DFT results

formula & symmetry & system & method & remark & result & measured \\
\hline
TiMnRhGe & F-43m & - & LAK & - & mean electron mass 3.28 m_e & - \\
CsKNa₂C₄ & No. 25 & - & PBEsol & - & shear modulus (Hill average) 7.24 GPa; Young's modulus (Hill average) 19.79 GPa; highest zone-centre vibration of the computed cell 1849 cm⁻¹; energy of mixing from KNaC2 and CsNaC2 in the Pmmn structure 14.95 meV/atom; Poisson's ratio (Hill average) 0.367; longitudinal speed of sound in a polycrystal 3.657 km/s & - \\
InAl₃PAs₃ & No. 25 & under 8 GPa pressure & PBEsol & - & lowest optical phonon at the zone centre (negative if imaginary) 40.01 cm⁻¹ & - \\
Au₂CuSn & No. 160 & under biaxial strain of -1% in the (10-10) plane & PBEsol & - & density of states within about 0.2 eV of the Fermi level 0.348 states/eV per atom; mean Fermi velocity 9.592 10⁵ m/s; mean in-plane stress, positive in tension -0.576 GPa & - \\
CsCl-type VRu & - & - & SCAN+rVV10 & - & density of states within about 0.2 eV of the Fermi level 1.442 states/eV per atom; mean Fermi velocity 3.280 10⁵ m/s & - \\
AgHg₂GaO₄ & No. 121 & - & HISS & doubtful & calculated smallest direct gap 1.044 eV & - \\
Cd₂Mg₂S₃Se & No. 25 & - & PBEsol & - & lowest optical phonon at the zone centre (negative if imaginary) 43.55 cm⁻¹; mean electronic relative permittivity 5.299; long-wavelength refractive index (mean over directions) 2.302 & - \\
baddeleyite-type TaNO & - & under biaxial strain of +1.6% in the (010) plane & PET-OMAD-S+D3(BJ) (machine-learned potential) & - & energy relative to the unstrained cell 7.926 meV/atom; mean in-plane stress, positive in tension 7.523 GPa & - \\
CaAgAsO₄ & No. 82 & - & PBEsol & - & volume 17.5 Å³/atom & - \\
Fe₂CoPd & No. 65 & - & MS0 & - & volume 12.6 Å³/atom & - \\
Sc₂AsSe & No. 123 & - & WC & - & density of states within about 0.2 eV of the Fermi level 0.411 states/eV per atom; mean Fermi velocity 6.019 10⁵ m/s & - \\
K₃RbSeTe & No. 160 & - & LDA & - & volume 39.3 Å³/atom & - \\
Nb₂VMn₃ & No. 123 & under biaxial strain of +3% in the (110) plane & r²SCAN+rVV10 & - & volume 13.7 Å³/atom & - \\
K2LuGaO4 & P2/m & on the lattice of K2LuInO4 & r2SCAN & without LO-TO splitting & top optical phonon 516 cm-1 & - \\
V₂MoCr & No. 216 & - & PBEsol & - & volume 13.0 Å³/atom & - \\
Cs₃RbTe₂ & No. 115 & - & PBEsol & - & mean electron mass 0.31 m_e & - \\
Hf₂RuCu & No. 123 & - & PET-OMat-S (machine-learned potential) & - & lowest optical phonon at the zone centre (negative if imaginary) 82.86 cm⁻¹ & - \\
PdSi & No. 129 & - & PBEsol & - & lowest optical phonon at the zone centre (negative if imaginary) 135.8 cm⁻¹ & - \\
YAg₅ & No. 216 & - & MACE-MPA-0 (machine-learned potential) & - & volume 20.0 Å³/atom & - \\
SrLaO₄ & No. 8 & under biaxial strain of +2.25% in the (100) plane & HSEsol & - & calculated band gap 0.00 eV & - \\
SrCuP & P63/mmc & - & optB88-vdW & without LO-TO splitting & top optical phonon 265 cm-1 & - \\
Au₂InAlS₂Se₂ & No. 1 & - & PBEsol & - & energy of formation -0.42 eV/atom & - \\
CaAl₂P₂ & No. 166 & - & HSE06 & - & calculated band gap 0.84 eV & - \\
Sn₄PbSi₃ & No. 160 & - & BEEF-vdW & - & volume 31.5 Å³/atom & - \\
NiCoO₂ & No. 166 & under biaxial strain of +1.2% in the (0001) plane & r²SCAN-L & - & volume 9.7 Å³/atom & - \\
Pb₅S₄Te & No. 166 & - & r²SCAN+rVV10 & - & volume 27.7 Å³/atom & - \\
MnCoPtNi & No. 47 & ε_biax = +1.5% in the (001) plane, all other strains zero & MACE-MPA-0 (machine-learned potential) & - & lowest optical phonon at the zone centre (negative if imaginary) 136.3 cm⁻¹ & - \\
zincblende CdTe & - & [001], [110] shear strain component = +4.5% & HSE06 & without LO-TO splitting & top optical phonon 138 cm-1 & unstrained CdTe (F-43m): highest zone-centre phonon 141 cm⁻¹ (Raman scattering) \\
RbCa₂TaO₅ & No. 71 & - & LDA & - & volume 14.0 Å³/atom & - \\
Nb₄W & No. 87 & - & rev-vdW-DF2 & - & density of states within about 0.2 eV of the Fermi level 1.151 states/eV per atom & - \\
GaScIn₂N₄ & No. 8 & - & HSE06 & - & energy of formation -0.34 eV/atom & - \\
PbMg₄Se₅ & No. 44 & - & PBEsol & - & lowest optical phonon at the zone centre (negative if imaginary) 25.48 cm⁻¹; mean electronic relative permittivity 5.607; long-wavelength refractive index (mean over directions) 2.368 & - \\